1. Ba4Sb2O [#107]: HSE calculated E_g 1.17 eV
2. Bi2O2S [I4/mmm]: r²SCAN+rVV10 calculated E_g 1.18 eV
3. FeCo4Al3 [#229]: r²SCAN calculated E_g 0.00 eV
4. rhombohedral LaGaO3 [R-3c]: G0W0 with spin-orbit coupling calculated E_g 5.95 eV; vs experimental value: LaGaO3 (orthorhombic perovskite, Pnma): band gap = 4.4 eV
5. strontium metaniobate [#14]: HSE calculated E_g 4.61 eV; vs experimental value: band gap = 4.18 eV (powder, UV-vis diffuse reflectance absorption edge)
6. BaLaPb6 [#123]: r²SCAN calculated E_g 0.00 eV
7. Sr5Sb2O2 [#46]: HSE calculated E_g 1.98 eV
8. AlSiCN [#31]: optB86b-vdW calculated E_g 3.00 eV
9. NaZn2InTe4 [#82]: HSEsol calculated E_g 1.51 eV
10. ScZrN [P-6m2]: r²SCAN calculated E_g 0.00 eV
11. UN2 [Fm-3m]: HSE calculated E_g 1.46 eV
12. Zn2SiTe4 [I-42m]: HSE calculated E_g 1.96 eV